Computed values

intermetallic La5RhBi2 (0 1 1) surface (space group #62) by r2SCAN+rVV10 -> work function Φ 2.95 eV
Sc2Hf3N4 (space group C2/m), (40-1) surface by r2SCAN -> surface energy σ 1.64 J/m2
barium calcium chromium fluoride (Ba7CaCr8F40) (space group #1) by r2SCAN+U (remark: the magnetic order is undecided) -> largest atomic magnetic moment 2.38 μB, μ_0M_s 0.00 T, ferromagnetic stabilization energy relative to the lowest competing magnetic order -1 meV per magnetic atom
β-Nb2N, spin-unpolarized by r2SCAN -> formation enthalpy -1.05 eV/atom [observed: Nb2N (P-31m): formation enthalpy = -255.6 kJ/mol (298.15 K, combustion bomb calorimetry)]
monoclinic BaBiO3 (space group #12) by r2SCAN -> shear elastic modulus 46 GPa, Young's modulus of elasticity 123 GPa
intermetallic Y3Pd2 (space group #148) by r2SCAN -> shear elastic modulus 9 GPa, Young's modulus of elasticity 26 GPa
LaZrN2 (space group R-3m) by r2SCAN -> theoretical density 7.33 g cm⁻³, decomposition energy ΔE_d (compound minus competing phases) -18 meV per atom, atomisation energy per atom 6.56 eV/atom, total DOS at the Fermi energy 0.27 per eV per atom
ruthenium oxide (RuO2) (space group #136), face: (0 0 1) by PBEsol -> mean surface energy of the equilibrium morphology 1.44 J/m2, Wulff area ratio A_{hkl}/A_total for the dominant form 49 %, ECS flatness 1, particle elongation (Gibbs–Wulff construction) 1.05, ECS sphericity 0.91, ΔE_f (5 nm particle) -0.987 eV/atom
intermetallic ThNi2 (10-11) surface (space group #191), spin-unpolarized by PBEsol -> work function Φ 3.38 eV
intermetallic La3Ni6Zn5 (space group #71) by r2SCAN+rVV10 -> formation enthalpy -0.33 eV/atom
Cu16Cd7NiSn8Te16S16 (space group #42) by r2SCAN+rVV10 -> V/N 24.8 Å^3/atom
BiGeTe3 (space group #148) by HSE06 -> net magnetic moment μ 0.00 μB/atom
ordered In0.75Al0.25As (space group #215) by derived from HSE06, and from the study of doping limits (r2SCAN+rVV10, against HSE06's band edges) -> separation of the n-type and p-type Fermi-level pinning energies 2.17 eV
intermetallic Ba12CaAu7 (10-10) surface (space group #148) by r2SCAN -> work function Φ 2.25 eV
platinum germanide (PtGe64) (space group #166), dilute P impurity by r2SCAN -> phosphorus heat of solution 0.33 eV, enthalpy of solution of P at saturation 1.01 eV, ΔV_rel(P) 3.1 Å^3, solution enthalpy difference (at saturation minus from the element) 0.68 eV
barium vanadium oxide (BaV2O6) (space group #21), (1 3 1)-oriented surface by r2SCAN -> surface energy σ 0.59 J/m2
β-Nb2C, dilute Sb impurity by r2SCAN -> antimony heat of solution 3.45 eV, enthalpy of solution of Sb at saturation 4.26 eV, ΔV_rel(Sb) 3.0 Å^3
hafnium zirconium oxide (Hf3ZrO) (space group #8), (1 0 0)-oriented surface by r2SCAN+rVV10 -> surface energy σ 2.10 J/m2
intermetallic LuPb2 (1 1 0) surface (space group #139) by r2SCAN -> r²SCAN adsorption energy E_ads of molecularly adsorbed NH3 -1.13 eV
intermetallic PtZn2Al (space group #194) by r2SCAN -> net magnetic moment μ 0.00 μB/atom
Cu16Zn8Sn7MoS32 (space group #82) by r2SCAN -> theoretical density 4.60 g cm⁻³, decomposition energy ΔE_d (compound minus competing phases) 24 meV per atom, atomisation energy per atom 3.65 eV/atom
calcium manganese nitride (Ca2MnN3) (space group #64) by r2SCAN -> formation enthalpy -0.98 eV/atom
intermetallic TcIr7 (space group #225) by r2SCAN -> theoretical density 21.14 g cm⁻³, decomposition energy ΔE_d (compound minus competing phases) 38 meV per atom, atomisation energy per atom 7.09 eV/atom, total DOS at the Fermi energy 0.91 per eV per atom
intermetallic Fe2CoAl8 (space group #12) by r2SCAN -> theoretical density 4.08 g cm⁻³, decomposition energy ΔE_d (compound minus competing phases) 102 meV per atom, atomisation energy per atom 4.08 eV/atom, total DOS at the Fermi energy 0.33 per eV per atom